Lu2Ru2O7 (Fd-3m): calculated and measured properties

Lattice constant a. In the lab it is 10.075 Å (neutron diffraction) and 10.103 Å (pyrochlore). Calculations give 10.05 Å with r2SCAN.